First-principles data

formula, symmetry, case, functional, remark, result, experimental value
Si4CSn3, R3m, at 2 GPa, r2SCAN, -, V/N 22.4 Å3/atom, -
orthorhombic Pb2CaSrTe4, "Imma, no. 74", ordered Imma structure with 62% unlike-atom pairs, PET-OMat-S (machine-learned potential), -, K0 36 GPa, -
orthorhombic Fe2Sr3O5, "Cmmm, no. 65", -, r2SCAN, -, V/N 14.1 Å3/atom, -
tetragonal ZnCu2Sc, "P4/mmm, no. 123", -, HSE06, -, calculated band gap Eg 0.00 eV, -
rhombohedral SnSc2MgO6, "R3, no. 146", -, HSE06, -, average electron effective mass 0.52 m₀, -
orthorhombic ReNiS4, "Cmmm, no. 65", -, PBEsol, -, V/N 16.6 Å3/atom, -
trigonal Mn2SeTe, "P3m1, no. 156", at the lattice parameters of Cd2SeTe, PBEsol, -, magnetic moment per atom 2.50 μB per atom, -
tetragonal LiNi5P, "P4/mmm, no. 123", -, HSE06, "doubtful: the cells may be in different spin or electronic states, so their differences needn't come from the stated change", magnetic moment per atom 0.18 μB per atom, -
monoclinic LuCd2SbO6, "C2/m, no. 12", -, HSE06+BSE, -, 589 nm reflectivity 13.88 %; refractive index n (λ = 589 nm) 2.188, -
cubic VSi, "P213, no. 198", -, rMS-RPBEl, -, calculated band gap Eg 0.00 eV, -
monoclinic CH5NSe2, "Pc, no. 7", at 4 GPa, HSE06+D3, -, calculated direct band gap 1.643 eV, -
orthorhombic PdK2F3Cl, "Amm2, no. 38", -, TASK, doubtful, mh* (harmonic average over directions) 1.873 m₀, -
YPd5Al4, P4/mmm, -, PET-OMat-S (machine-learned potential), -, lowest optical-branch frequency at the BZ center (negative for an imaginary mode) 52.37 cm-1, -
rhombohedral Al5In2As4P3, "R3m, no. 160", at 0.5 GPa, PET-OMat-S (machine-learned potential), -, V/N 23.7 Å3/atom, -
tetragonal Al2SSe2, "I41md, no. 109", -, HSE06, -, V/N 27.4 Å3/atom, -
rhombohedral Al2ZnSe4, "R3m, no. 160", -, optB88-vdW, -, V/N 23.9 Å3/atom, Al2ZnSe4 (I-4): volume = 23.58 Å³/atom (diffraction)
Ti2NbCo6Ni3, R3m, +0.5% biaxial strain in the (11-20) plane, r2SCAN, -, density of states N(E) averaged over approximately EF ± 0.4 eV 0.948 states/eV per atom; total energy per atom referenced to zero strain 0.799 meV per atom; mean biaxial stress (tension positive) 2.172 GPa, -
hexagonal Al3Zr2Hf2, "P6/mmm, no. 191", -, MACE-MPA-0 (machine-learned potential), -, K0 110 GPa, -
AgInSe2, P1, -, PBEsol, -, calculated band gap Eg 0.00 eV, "AgInSe2 (I-42d): band gap = 1.2 eV (powder, optical band gap)"
tetragonal Pb4Sb2S, "I4/mmm, no. 139", -, PET-MAD-S 1.6 (machine-learned potential), without LO-TO splitting, top zone-centre optical mode 216 cm-1, -
trigonal Si5Ge6C, "P3m1, no. 156", uniaxial strain ∥ [0001]: -0.75%, PET-OMat-S (machine-learned potential), -, total energy per atom referenced to zero strain 0.593 meV per atom; axial stress under uniaxial loading (tensile positive) -1.225 GPa, -
tetragonal AlB4N5, "I-4, no. 82", "uniaxial ε_[001] = +3%, ε⊥ = 0", PBEsol, -, calculated band gap Eg 3.62 eV, -
orthorhombic Zn3Au5PdMg3, "Imm2, no. 44", uniaxial strain ∥ [100]: +0.5%, r2SCAN, -, V/N 16.2 Å3/atom, -
hexagonal BiTi, "P63/mmc, no. 194", input structure in space group P63/mmc, MACE-MPA-0 (machine-learned potential), -, energy relative to the CsCl-type phase -86.95 meV per atom, -